Simulation summary

- ordered GeS0.25Se0.75 [Pm, No. 6]: r2SCAN+rVV10 cell volume per atom 22.9 A^3/atom
- TiGeC2 [P63mc, No. 186], +1.6% biaxial strain in the (0001) plane, other dimensions held: PET-OMat-S+D3(BJ) (machine-learned potential) (remark: without LO-TO splitting) highest phonon wavenumber at q = 0 (without LO–TO splitting) 722 cm⁻¹
- ReMoS4, sheet, +0.8% uniaxial strain in its plane, at right angles to a shortest lattice vector: r²SCAN work function φ 4.63 eV
- GeSi2N4 [Imma, No. 74]: GGA-PBE softest optical mode frequency at q = 0 (negative if unstable) 168.4 cm⁻¹
- AlCo2Ti [P4/mmm, No. 123], -0.8% uniaxial strain along [001]: SevenNet-0 (machine-learned potential) cell volume per atom 12.4 A^3/atom
- MgNaAs [P4/nmm, No. 129]: PET-MAD-S 1.6 (machine-learned potential) cell volume per atom 22.7 A^3/atom; vs experimental value: volume = 23.18 Å³/atom (diffraction)
- fct PtCo: GGA-PBE unit-cell parameter a 2.690 Å, unit-cell parameter c 3.727 Å, volumetric mass density 15.64 g/cm^3, mean nearest-neighbour distance 2.663 Å; vs experimental value: a = 2.691, c = 3.684 Å (diffraction); PtCo (phase not stated): density = 15.7 g/cm³ (X-ray density)
- Ni2CuSn [Fm-3m]: r²SCAN DOS near EF (about ±0.2 eV) 0.518 states/eV per atom, mean magnitude of the group velocity on the Fermi surface 6.504 10⁵ m/s
- Al2LuLaO6 [R3, No. 146], +1% biaxial strain in the (0001) plane: GGA-PBE unit-cell parameter a 5.386 Å, unit-cell parameter c 13.06 Å, volumetric mass density 7.040 g/cm^3, mean nearest-neighbour distance 1.999 Å, shortest Al–neighbor distance in the first coordination shell 1.912 Å, first-shell Al bond distance (max.) 1.972 Å
- ordered In0.4Ga0.4Al0.2As [Cm, No. 8], +0.5% uniaxial strain along [001]: r²SCAN strain-induced change in total energy 0.134 meV/atom, axial stress under uniaxial loading (tensile positive) 0.363 GPa
- AlIn2P2As [P3m1, No. 156]: GGA-PBE unit-cell parameter a 4.151 Å, unit-cell parameter c 10.22 Å, volumetric mass density 4.284 g/cm^3, mean nearest-neighbour distance 2.519 Å
- TiSSe [P3m1, No. 156]: PBE+D3(BJ) E_form -1.28 eV/atom